Calculated properties

Ag3Pd3Sn2 (space group R3m), +4.5% shear strain between [0001] and [1-100] / MACE-MPA-0 (machine-learned potential) / strain energy E<sub>s</sub>: 1.915 meV/atom / shearing stress (τ): 0.774 GPa
Na<sub>2</sub>PbSiSe<sub>4</sub> (space group I-42m, no. 121) / WC / theoretical E<sub>g</sub> (direct): 2.150 eV
W<sub>17</sub>O<sub>47</sub> (space group P2/m, no. 10) / LDA (remark: doubtful: it includes the strain energy of another functional's geometry) / E<sub>f</sub>: -2.50 eV/atom
Ba2GeO4 (space group Ama2) / LDA / conduction-band effective mass: 0.38 m_0
HfTiBr<sub>6</sub> (space group P-31m, no. 162), +1.5% equibiaxial strain in (11-20) / rev-vdW-DF2 (remark: doubtful) / strain energy E<sub>s</sub>: 1.928 meV/atom
AgCu<sub>2</sub>Al<sub>4</sub> (space group R-3m, no. 166), 8 GPa / EAM (force field) / volume: 14.3 Å³/atom
Ga3Al2P4Sb (space group Cm) / PET-OMat-S (machine-learned potential) / E<sub>f</sub>: -0.40 eV/atom
HfSn2TiS8 (space group C2/m), +2.4% biaxial strain in the (001) plane / HSE06 / volume: 23.4 Å³/atom
La<sub>2</sub>PdZnO<sub>6</sub> (space group R-3, no. 148) / PBEsol / K<sub>0</sub>: 168 GPa
Mg<sub>2</sub>As<sub>2</sub>O<sub>7</sub> (space group P-1, no. 2) / r2SCAN / volume: 11.9 Å³/atom [experiment: Mg2As2O7 (C2/m): volume 11.77 Å³/atom (diffraction)]
Mo<sub>2</sub>TiVSe<sub>8</sub> (space group Pmm2, no. 25) / r2SCAN+D3(BJ) / E<sub>f</sub>: -0.82 eV/atom
Zr<sub>2</sub>Ti<sub>2</sub>Au (space group Cmmm, no. 65) / HSE06 / volume: 19.6 Å³/atom